DFT results

Compound; Symmetry; Case; Functional; Remark; Result; experiment
Nb2CN; No. 227; -; PBEsol; doubtful; relative energy E_rel (reference: R-3m ordering) 3.786 meV atom⁻¹; -
YZn; Pm-3m; on the lattice of LaZn; LDA; -; "VRH Poisson's ratio 0.223; aggregate compressional wave velocity V_P 3.764 km/s; transverse elastic wave velocity in the polycrystal 2.248 km/s; elastic-constant Debye temperature T_D 256.4 K"; unstrained YZn (Pm-3m): Debye temperature 306.8 K (single crystal, from elastic constants, single-crystal elastic constants)
PtPdNi2Si4; No. 6; -; MACE-MPA-0 (machine-learned potential); -; formation energy from the elements -0.53 eV/atom; -
Tl2MnVF7; Imma; -; r²SCAN; -; magnetic moment 0.64 Bohr magnetons per atom; -
TaPtAs2Br2; No. 6; uniaxially strained by +1% along [010], zero transverse strain; rev-vdW-DF2; -; average DOS within approximately ±0.2 eV of the Fermi level 0.389 states/eV per atom; -
Sb2Se2Te; -; ultrathin sheet, both in-plane lattice constants changed by +1.5%; rev-vdW-DF2; -; theoretical minimum direct band gap 1.010 eV; -
SnPbSeTe; No. 25; -; PET-OMat-S (machine-learned potential); -; atomic volume 32.9 Å³/atom; -
TiO2; No. 152; -; GW (G0W0@PBE); -; theoretical minimum direct band gap 5.727 eV; TiO2 (anatase, I41/amd): smallest direct gap 3.5 eV